Simulation summary

Compound & Space group & Case & Method & Calculated minimum direct energy gap [eV] & measured \\
\hline
ZrHfO4 & Cmmm & +2% [001] uniaxial strain & WC & 3.549 & - \\
GaAl3O6 & R3 & - & HSE06@PBE & 6.340 & GaAl3O6 (alloy, R-3c): band gap 7.88 eV (film, XPS energy-loss onset) \\
NbTaNa2O6 & R3 & biaxially strained by +2% in the (0001) plane & HSE06@PBE & 4.534 & - \\
HfMgK2O4 & C2/m & -1% [001] uniaxial strain & PBE0@PBE & 6.368 & - \\